Calculated properties

formula  space group  functional  remark  result  lab value
orthorhombic niobium palladium selenide Nb$_2$Pd$_3$Se$_8$  Pbam, #55  DFT-HSE06  -  calculated E$_g$^dir 1.08 eV; calculated band gap with SOC 1.00 eV  -
orthorhombic tantalum oxide Ta$_2$O$_5$  Pmmn, #59  DFT-HSE06  -  calculated E$_g$^dir 4.58 eV; calculated band gap with SOC 3.90 eV; D$_{calc}$ 7.61 g/cm^3; energy above the lowest-energy combination of other phases -114 meV/atom  Ta2O5 (Amm2): band gap 4.0 eV (powder, diffuse reflectance); Ta2O5 (α (tetragonal)): density 8.37 g/cm³ (296 K)
Cs2Mg2Te3  C2/m  DFT-HSE06  -  calculated E$_g$^dir 2.59 eV; calculated band gap with SOC 2.43 eV  -
hexagonal thallium gold selenide Tl$_4$Au$_6$Se$_5$  P$\bar{6}$2c, #190  DFT-HSE06  -  calculated E$_g$^dir 1.65 eV; calculated band gap with SOC 1.52 eV  -
tetragonal Mg$_5$SeS$_4$  I4/mmm, #139  DFT-HSE06  -  calculated E$_g$^dir 3.67 eV; D$_{calc}$ 3.01 g/cm^3; energy above the lowest-energy combination of other phases 14 meV/atom  -
tetragonal copper mercury indium telluride CuHgInTe$_3$  I$\bar{4}$2d, #122  DFT-HSE06  -  calculated E$_g$^dir 0.64 eV; calculated band gap with SOC 0.38 eV  -
orthorhombic magnesium cadmium sulfide MgCd$_3$S$_4$  Pmn2$_1$, #31  DFT-HSE06  -  calculated E$_g$^dir 2.79 eV  -
monoclinic hafnium tungsten oxide HfWO$_4$  P2/c, #13  DFT-r2SCAN  -  calculated E$_g$^dir 0.49 eV  -
chalcopyrite InGaP2  I-42d  DFT-HSE06  -  calculated E$_g$^dir 1.97 eV; calculated band gap with SOC 1.94 eV  Ga0.5In0.5P (alloy, F-43m): band gap 1.98 eV; InGaP2 (phase not stated): band gap 1.8 eV
double perovskite CuSr$_2$TeO$_6$  -  r2SCAN+U+rVV10  -  calculated E$_g$^dir 2.24 eV  -
orthorhombic barium copper scandium selenide BaCuScSe$_3$  Cmcm, #63  DFT-HSE06  -  calculated E$_g$^dir 1.74 eV; calculated band gap with SOC 1.35 eV  -
rhombohedral rubidium samarium oxide RbSmO$_2$  R$\bar{3}$m, #166  DFT-HSE06  4f levels left out  calculated E$_g$^dir 5.04 eV  -
Ge2TeSe  R-3m  DFT-HSE06  -  calculated E$_g$^dir 0.53 eV  -
orthorhombic Bi$_2$TeS$_2$  Pnma, #62  DFT-HSE06  -  calculated E$_g$^dir 1.76 eV  -
tetragonal AlAg$_2$BS$_4$  I$\bar{4}$, #82  DFT-HSE06  -  calculated E$_g$^dir 3.41 eV  -
monoclinic MgSr$_2$TeO$_6$  C2/m, #12  DFT-HSE06  -  calculated E$_g$^dir 4.73 eV; calculated band gap with SOC 4.73 eV; D$_{calc}$ 5.66 g/cm^3; energy above the lowest-energy combination of other phases -51 meV/atom  -
rhombohedral K$_2$Ca$_2$C$_3$O$_9$  R3, #146  DFT-HSE06  -  calculated E$_g$^dir 6.85 eV  -
monoclinic Ca$_4$YO$_{10}$B$_3$  Cm, #8  DFT-HSE06  -  calculated E$_g$^dir 6.20 eV; D$_{calc}$ 3.28 g/cm^3; energy above the lowest-energy combination of other phases -3 meV/atom  density 3.269 g/cm³
orthorhombic lead gallium oxide PbGa$_2$O$_4$  Ama2, #40  DFT-HSE06  -  calculated E$_g$^dir 4.80 eV  -
orthorhombic magnesium cadmium sulfide MgCdS$_2$  Pmc2$_1$, #26  DFT-HSE06  -  calculated E$_g$^dir 3.29 eV; calculated band gap with SOC 3.28 eV  -
B-Nb$_2$O$_5$  C2/c, #15  DFT-HSE06  -  calculated E$_g$^dir 4.22 eV; calculated band gap with SOC 4.07 eV  Nb2O5 (orthorhombic T-phase, Pbam): band gap 3.42 eV (powder, UV-vis spectroscopy); Nb2O5 (phase not stated): band gap 3.4 eV (approximate)
orthorhombic scandium aluminum nitride ScAl$_3$N$_4$  Amm2, #38  DFT-HSE06  -  calculated E$_g$^dir 4.38 eV; D$_{calc}$ 3.32 g/cm^3; energy above the lowest-energy combination of other phases 203 meV/atom  -
Cu1 Sr1 Te3 Y1  Cmcm  DFT-HSE06  -  calculated E$_g$^dir 1.52 eV; calculated band gap with SOC 0.97 eV  -
monoclinic W$_2$ErKO$_8$  -  DFT-HSE06  4f levels left out  calculated E$_g$^dir 5.08 eV  -
monoclinic calcium bismuth oxide CaBi$_2$O$_4$  C2/m, #12  DFT-HSE06  -  calculated E$_g$^dir 3.92 eV  -
monoclinic TaCa$_7$Si$_4$O$_{17}$F  Pc, #7  DFT-HSE06  -  calculated E$_g$^dir 6.36 eV  -
tetragonal Al$_2$SnB$_2$O$_6$F$_2$  I4$_1$/amd, #141  DFT-HSE06  -  calculated E$_g$^dir 5.35 eV; calculated band gap with SOC 5.31 eV; D$_{calc}$ 3.01 g/cm^3; energy above the lowest-energy combination of other phases -21 meV/atom  -
monoclinic potassium indium sulfide KIn$_5$S$_7$  P2$_1$/m, #11  DFT-HSE06  -  calculated E$_g$^dir 2.23 eV; calculated band gap with SOC 2.00 eV  -
tetragonal copper gallium telluride CuGaTe$_2$  P$\bar{4}$m2, #115  DFT-HSE06  -  calculated E$_g$^dir 0.73 eV; calculated band gap with SOC 0.43 eV  CuGaTe2 (I-42d): band gap 1.2 eV; CuGaTe2 (chalcopyrite, I-42d): band gap 1.23 eV
wurtzite AlN  P6$_3$mc, #186  DFT-HSE06  -  calculated E$_g$^dir 5.62 eV; D$_{calc}$ 3.28 g/cm^3  band gap 6.2 eV (2H, direct), density 3230 kg/m³, or 3.23 g/cm³ (wurtzite, 300 K)
cubic WNiSrBaO$_6$  F$\bar{4}$3m, #216  r2SCAN+U  -  calculated E$_g$^dir 3.74 eV  -
tetragonal Gd$_4$Na$_5$Si$_4$O$_{16}$F  I$\bar{4}$, #82  DFT-HSE06  -  calculated E$_g$^dir 6.55 eV  -